DFT results

formula & space group & case & experimental value & functional & remark & result \\
\hline
rhombohedral Ca$_{3}$Al$_{2}$O$_{6}$ & R3c, rhombohedral & - & Ca3Al2O6 (cubic, Pa-3): density 3.02 g/cm³ & r2SCAN & - & theoretical density 3.02 g/cm³; energy relative to the most stable decomposition products 40 meV atom⁻¹; atomization energy per atom 6.02 eV per atom \\
BaPt6P2 & Pa-3 & - & - & r2SCAN & - & intermediate-to-maximum principal plasma frequency ratio 1; solar absorptance of a flat surface 45 %; T$_{vis}$ (daylight, 10 nm thick film) 27 %; plasmonic quality factor −ε$_{1}$/ε$_{2}$ at 532 nm 0.00; reflectance R at λ = 532 nm 48 %; variation of reflectance R with polarisation at 532 nm 0 points \\
monoclinic V$_{6}$C$_{5}$ & C2/m, monoclinic & - & V6C5 (P3112): volume 9.79 Å³/atom (diffraction) & r2SCAN & - & V/N 9.7 A^3/atom \\
Ba3Ag2Au3 & Cmcm & - & - & r2SCAN+rVV10 & - & calculated band gap 0.00 eV \\
orthorhombic GeO$_{2}$ & Fdd2, orthorhombic & - & GeO2 (rutile, P42/mnm): band gap 4.68 eV & HSE06 & - & calculated band gap 5.35 eV \\
Mg3TeSe2 & Cmc21 & - & - & r2SCAN & - & theoretical density 3.47 g/cm³; energy relative to the most stable decomposition products 8 meV atom⁻¹; atomization energy per atom 3.40 eV per atom \\
monoclinic MnTiO$_{4}$ & P2$_{1}$/c, monoclinic & - & - & r2SCAN+U & - & theoretical density 4.68 g/cm³; energy relative to the most stable decomposition products 18 meV atom⁻¹ \\
monoclinic KCr(SO$_{4}$)$_{2}$ & C2/m, monoclinic & - & KCr(SO4)2 (P-3): saturation moment per atom 0.25 μB (powder, 1.8 K, magnetisation against field) & r2SCAN+U & - & max. atomic moment 2.42 μB; magnetisation μ$_{0M}$ 0.00 T; lowest energy among non-FM spin configurations, referenced to FM -3 meV per magnetic atom \\
MnIrO4 & I41md & (100) surface & - & r2SCAN & - & specific surface energy 1.42 J m⁻² \\
Cu2ZnSiTeS3 & P1 & - & - & r2SCAN+rVV10 & - & net magnetic moment μ 0.00 μB/atom \\
orthorhombic DyAgSe$_{2}$ & P2$_{1}$2$_{1}$2$_{1}$, orthorhombic & - & - & r2SCANh & - & enthalpy of formation -1.48 eV per atom \\
tetragonal Nb$_{4}$CoP & P4/mcc, tetragonal & - & - & r2SCAN & - & net magnetic moment μ 0.00 μB/atom \\
monoclinic YHfF$_{7}$ & P2$_{1}$, monoclinic & - & - & r2SCAN0 & without LO-TO splitting & highest optical phonon frequency at Γ 659 cm-1 \\
rhombohedral TaCo$_{3}$ & R-3m, rhombohedral & - & - & r2SCAN & - & enthalpy of formation -0.08 eV per atom \\
HfZr2C3 & Immm & - & - & r2SCAN, at 300 K with vibrations & - & vibrationally corrected r²SCAN volume at room temperature 12.99 A^3/atom \\
antiperovskite Ti$_{3}$InN & - & - & density 6.15 g/cm³ (cubic, X-ray density) & r2SCAN & - & theoretical density 6.13 g/cm³; energy relative to the most stable decomposition products 28 meV atom⁻¹; atomization energy per atom 5.22 eV per atom; electronic density of states at the Fermi level N(E$_{F}$) 0.42 per eV per atom \\
Cs$_{2}$AgSbBr$_{6}$ double perovskite (110) & - & - & - & r2SCAN+rVV10 & - & specific surface energy 0.27 J m⁻² \\
Li5CuAl2 & R3m & - & - & r2SCAN & - & net magnetic moment μ 0.00 μB/atom \\
monoclinic Mg$_{2}$ZnTe$_{3}$ & Cc, monoclinic & - & - & G0W0@r2SCAN (with r2SCAN's spin-orbit coupling added) & - & calculated lowest direct G₀W₀ quasiparticle gap including SOC 3.28 eV; lowest direct bandgap relative to the fundamental bandgap (one-shot GW with spin-orbit interaction) 0.00 eV \\
chalcopyrite MgSnAs$_{2}$ & - & - & - & Boltzmann equation in r2SCAN+rVV10 & - & κ$_{L}$ anisotropy (max/min) at room temperature from the r²SCAN phonon BTE 1.04; lattice thermal conductivity along the least conductive direction at room temperature (BTE, r2SCAN) 12.90 W/mK; mean phonon Γ/ω (r2SCAN+vdW, 300 K) 0.8 %; mean κ$_{lat}$ at room temperature obtained by solving the phonon Boltzmann equation with r2SCAN force constants 13.07 W/mK \\
tetragonal Ag$_{2}$CdGeTe$_{4}$ & I-4, tetragonal & - & - & QSGW & - & calculated band gap 1.19 eV \\
C14 TiZn2 & P63/mmc & (11-20) surface & - & r2SCAN & - & work function φ 4.51 eV \\
trigonal Mg$_{2}$CdO$_{3}$ & P-3m1, trigonal & - & - & r2SCAN0 & - & enthalpy of formation -2.36 eV per atom \\
monoclinic Cd$_{3}$I$_{2}$ & C2/m, monoclinic & - & - & r2SCAN+D4 & - & theoretical density 5.78 g/cm³; energy relative to the most stable decomposition products 100 meV atom⁻¹ \\
rhombohedral ordered CdTe$_{0.8}$S$_{0.2}$ & R3m, rhombohedral & - & - & AMSET without the carriers' screening of phonons (r2SCAN's bands fitted to HSE06's, with spin-orbit coupling) & - & μ$_{n}$ at 600 K from AMSET 125 cm² V⁻¹ s⁻¹; (S²σ)_max (n-type, T = 600 K, AMSET) 3.3 μW/(cm K²); AMSET thermopower at n = 10¹⁹ cm⁻³ and T = 600 K -152 uV/K; peak dimensionless figure of merit for electron carriers at 600 K with an assumed phonon thermal conductivity κ$_{ph}$ 0.18; AMSET electron mobility along the second-best axis at 600 K 125 cm² V⁻¹ s⁻¹; polar optical phonon scattering rate of electrons in the pure crystal at 600 K 80.2 per ps \\
orthorhombic Ca$_{3}$Pd$_{2}$Ga$_{2}$ & Pbcm, orthorhombic & - & - & r2SCAN & - & theoretical density 4.97 g/cm³; energy relative to the most stable decomposition products -21 meV atom⁻¹; atomization energy per atom 3.62 eV per atom; electronic density of states at the Fermi level N(E$_{F}$) 0.41 per eV per atom \\
tetragonal Rb$_{3}$Mn$_{2}$Cl$_{7}$ & I4/mmm, tetragonal & - & - & r2SCAN+U+rVV10 & - & net magnetic moment μ 0.00 μB/atom \\
monoclinic AgMnInTe$_{3}$ & Cm, monoclinic & - & - & r2SCAN & - & V/N 33.2 A^3/atom \\
ZrMo2O8 & C2/c & - & volume 13.00 Å³/atom (diffraction) & r2SCAN & - & V/N 13.1 A^3/atom \\
triclinic Mg$_{2}$B$_{2}$O$_{5}$ & - & - & - & HSE06 & - & enthalpy of formation -2.73 eV per atom \\
monoclinic Ag$_{2}$HgGeTe$_{3}$Se & Cm, monoclinic & - & - & r2SCAN & - & electron-phonon coupling strength calculated with r2SCAN at a hole concentration of 0.1 per atom 0.42; r2SCAN logarithmically averaged phonon energy ħω_log at a doping of 0.1 holes per atom 4.8 meV; r2SCAN-based critical temperature for superconductivity in anisotropic theory under p-type doping of 0.1 holes per atom 0.3 K; SC transition temperature (r2SCAN, hole-doped, 0.1 h⁺/atom) 0.3 K \\
orthorhombic Fe$_{3}$Al$_{2}$B$_{2}$ & Cmmm, orthorhombic & - & - & r2SCAN & - & intermediate-to-maximum principal plasma frequency ratio 0.66; solar absorptance of a flat surface 49 %; T$_{vis}$ (daylight, 10 nm thick film) 31 %; plasmonic quality factor −ε$_{1}$/ε$_{2}$ at 532 nm 0.00; reflectance R at λ = 532 nm 43 %; variation of reflectance R with polarisation at 532 nm 12 points \\